| formula | space group | system | functional | remark | calculated E_gap [eV] | lab value |
|---|---|---|---|---|---|---|
| Bi2UO6 | Immm | - | HSE06 hybrid DFT | - | 2.3 | - |
| Ruddlesden-Popper Sr2HfO4 | #139 | - | PBE0 | - | 6.0 | - |
| FrNdCdPo2Te | #63 | - | HSE06 hybrid DFT | 4f levels left out | 1.8 | - |
| B14Se5 | Cm | - | DD-r2SCANH with spin-orbit coupling | - | 3.2 | - |
| NiAs-type CoSe | - | - | r2SCAN+rVV10 | - | 0.0 | - |
| TiVO2 | #174 | - | HSE06 hybrid DFT | - | 0.2 | - |
| Cs2KAgF6 | Fm-3m | - | r2SCAN meta-GGA | - | 1.5 | - |
| Pa2GaC2 | I4/mmm | - | r2SCAN meta-GGA | - | 0.0 | - |
| Li3YCo2Zr2N6 | #8 | - | HSE06 hybrid DFT | - | 1.7 | - |
| MoTeSe | #8 | - | HSE06 hybrid DFT | - | 1.3 | - |
| GaOsO4 | Cmmm | - | HSE06 hybrid DFT | - | 0.7 | - |
| beta-HgS | #216 | - | r2SCAN+rVV10 | - | 0.0 | HgS (F-43m): optical gap = 0.54 eV (film, absorption edge from transmission and reflection) |
| Cs2K7Ti4HF26 | Cm | - | HSE06 hybrid DFT | - | 4.9 | - |
| GaAlTeSe2 | Cc | - | G0W0 with spin-orbit coupling | - | 1.8 | - |
| Li2FeO3 | #14 | - | r2SCAN+U | - | 1.0 | - |
| Ca4NiO5 | #129 | - | r2SCAN+U | - | 2.6 | - |
| In2O3 | #12 | NSP calculation | r2SCAN meta-GGA | - | 1.6 | In2O3 (bixbyite, Ia-3): band gap = 2.7 eV (indirect, from optical absorption, approximate) |
| Zr3Sb2S8 | #166 | - | HSE06+D3 | - | 0.0 | - |
| Cs2ZnSn | Cmcm | - | HSE06 hybrid DFT | - | 1.1 | - |
| Gd4MgMnCr2O12 | #2 | - | GGA-PBEsol | - | 0.0 | - |
| LiHgPb2 | #164 | - | r2SCAN meta-GGA | - | 0.0 | - |
| MnScO3 | #9 | - | HSE06 hybrid DFT | - | 2.7 | - |
| SrBPO5 | P31 | - | HSE06 hybrid DFT | - | 7.5 | - |
| Mo2AlGe3 | #1 | - | r2SCAN meta-GGA | - | 0.0 | - |
| SrPb3YbSnTe6 | #156 | - | HSE06 hybrid DFT | - | 1.2 | - |
| Zn2S3 | #4 | - | r2SCAN+rVV10 | - | 1.5 | - |
| CrFe7Be15Si | R3m | - | r2SCAN meta-GGA | - | 0.0 | - |
| SnCF8 | Cm | - | r2SCAN+rVV10 | - | 3.9 | - |
| ZnZrN2 | R-3m | - | r2SCANh | - | 2.3 | - |
| ordered NiSe0.5S0.5 | #81 | - | r2SCAN+rVV10 | - | 0.0 | - |
| perovskite-type RbNbO3 | #38 | - | HSE06 hybrid DFT | - | 3.8 | - |
| BC8N | #9 | - | HSE06 hybrid DFT | - | 0.5 | - |